DFT results

Crystal; Symmetry; System; experiment; Theory; Remark; Result
ordered W0.5Mo0.5Se2; P-6m2; -; -; r²SCAN+rVV10; -; lowest optical-branch frequency at the BZ center (negative for an imaginary mode) 23.33 cm⁻¹
Ta1 Te4 W1; -; two-dimensional (2D) nanosheet; -; LDA+SOC; -; WF 5.07 eV
ordered Si1.5Ge0.5C; P3m1; -; -; LDA; -; volume per atom 12.6 A^3/atom
Cd2 Ge1 Li1; F-43m; -; -; r²SCAN; -; "lattice parameter a 6.782 angstrom; ρ_calc 6.482 g/cm3; mean nearest-neighbour distance 2.937 angstrom; minimum first-shell distance around Li 2.937 angstrom; d_max from Li to its first coordination shell 2.937 angstrom"
RbCl; Pm-3m; +2.4% uniaxial strain along [110]; unstrained RbCl (rocksalt, Fm-3m): band gap 8.2 eV (80 K, direct, Γ15(3/2)-Γ1 interband threshold, optical absorption); GW (G0W0@LDA); -; calculated band gap 7.71 eV
Ga1 N3 Sc2; P-3m1; biaxially strained by +1.2% in the (0001) plane; -; LAK; -; volume per atom 11.2 A^3/atom
Os1 S1 Sn1; Pmn21; -; -; GW (G0W0@PBE); -; calculated direct band gap 1.284 eV
NbW3S7Se; Pm; -0.75% uniaxial strain along [010]; -; PBE+D3(BJ); -; "lattice parameter a 5.567 angstrom; lattice parameter b 3.182 angstrom; c-axis length 12.07 angstrom; ρ_calc 7.359 g/cm3; mean nearest-neighbour distance 2.421 angstrom; minimum first-shell distance around S 2.405 angstrom"
C2 N4 Ti3 Zr3; Cm; ε_[010] = +1%, uniaxial; -; r²SCAN; -; "d_max from C to its first coordination shell 2.308 angstrom; average transverse strain -0.222 %"
WMoS4; P-6m2; +1.5% biaxial strain in the (0001) plane, other dimensions held; -; r²SCAN+rVV10; -; average electron effective mass 0.60 m₀
InGaPAs; P3m1; +0.75% uniaxial strain along [0001]; -; GGA-PBEsol; -; average transverse strain -0.148 %
ordered W0.25Mo0.75S2; Imm2; biaxially strained by -0.5% in the (010) plane; -; GFN1-xTB (tight binding); doubtful: it relaxed to a cell whose proportions differ from the given one's by over 8%; volume per atom 17.4 A^3/atom
Hf3ZrO8; P-4m2; -1.6% biaxial strain in the (100) plane; -; GGA-PBEsol; -; volume per atom 10.7 A^3/atom
Co3 Ni2 Si10; Immm; biaxially strained by -2% in the (100) plane; -; SevenNet-l3i5 (machine-learned potential); -; volume per atom 12.7 A^3/atom
yttrium niobate; Cmmm; pressure: 6 GPa; YNbO4 (C2/c) at ambient pressure: volume 12.22 Å³/atom (diffraction); r²SCAN; -; volume per atom 12.8 A^3/atom
GaScBN3; Amm2; -; -; rVV10; -; volume per atom 11.7 A^3/atom
Ge1 O8 Si2 Sn1; Pmmm; -; -; GGA-PBEsol; -; "lattice parameter a 2.870 angstrom; lattice parameter b 6.191 angstrom; c-axis length 6.297 angstrom; ρ_calc 5.573 g/cm3; mean nearest-neighbour distance 1.826 angstrom"
Li1 Mg2 Pt1; Fm-3m; ε_biax = +2% in the (111) plane, all other strains zero; -; GGA-PBE; -; "mean nearest-neighbour distance 2.781 angstrom; minimum first-shell distance around Li 2.783 angstrom; d_max from Li to its first coordination shell 2.831 angstrom"
MnZnTe2; P-4m2; -; -; GGA-PBEsol; -; average electron effective mass 0.66 m₀
Al5InWO12; P1; -0.5% biaxial strain in the (001) plane; -; GGA-PBE; -; volume per atom 9.9 A^3/atom
B2 Ca1 Mn2 O7; R32; -; -; PBE+U; -; "lattice parameter a 5.017 angstrom; c-axis length 24.69 angstrom"
Ge3Si3N8; R3; -2.4% biaxial strain in the (0001) plane; -; GGA-PBE; -; "lattice parameter a 9.210 angstrom; c-axis length 5.868 angstrom; ρ_calc 4.787 g/cm3; mean nearest-neighbour distance 1.754 angstrom; minimum first-shell distance around Si 1.727 angstrom; d_max from Si to its first coordination shell 1.765 angstrom"
ordered Cd0.5Zn0.5Te; P-4m2; biaxially strained by -1.2% in the (110) plane; -; bond-order (force field); -; "elastic strain energy 1.960 meV per atom; average in-plane stress (σxx + σyy)/2 (tensile > 0) -0.862 GPa"
Nb1 O8 Ti3; C222; biaxially strained by +1% in the (001) plane; -; GGA-PBE; doubtful; "average DOS within approximately ±0.4 eV of the Fermi level 0.354 states/eV per atom; degree of spin polarisation around EF 25.55 %"
boron phosphide; -; two-dimensional (2D) nanosheet; -; GGA-PBE; -; in-plane ⟨Y2D⟩ 137.1 N/m
zirconium nitride bromide; -; two-dimensional (2D) nanosheet, -1% in-plane biaxial strain; -; RPBE; -; "harmonic average of the effective mass of holes over crystal directions 2.177 m₀; elastic strain energy 2.763 meV per atom; average in-plane stress σ2D (+ tensile, − compressive) -2.104 N/m"
ordered Mg0.2Zn0.8O; I-4m2; biaxially strained by +3% in the (110) plane; -; WC; -; harmonic average of the effective mass of holes over crystal directions 0.555 m₀
Mn3Co3Pt2; P4mm; +2.4% uniaxial strain along [110], other dimensions held; -; r²SCAN; not the ground state; "average DOS within approximately ±0.2 eV of the Fermi level 0.550 states/eV per atom; degree of spin polarisation around EF -39.28 %; largest single-site spin moment (m_max) 3.890 μ_B"
Al1 As2 Ga3 N2; Cm; in the Ga3AlN2P2 lattice; -; GGA-PBEsol; -; "mean nearest-neighbour distance 2.030 angstrom; mean As-site bond distance (CN = 4) 2.355 angstrom"
Mn1 Na8 P4; Fd-3m; -; -; GGA-PBE; -; lattice parameter a 13.36 angstrom
fluorite-type cobalt disilicide; -; pressure: 1.5 GPa; CoSi2 (Fm-3m) at ambient pressure: volume 12.87 Å³/atom (diffraction); GGA-PBE; -; volume per atom 12.8 A^3/atom
Heusler Co2MnGa; Fm-3m; -; -; GGA-PBEsol; -; bulk modulus 220 GPa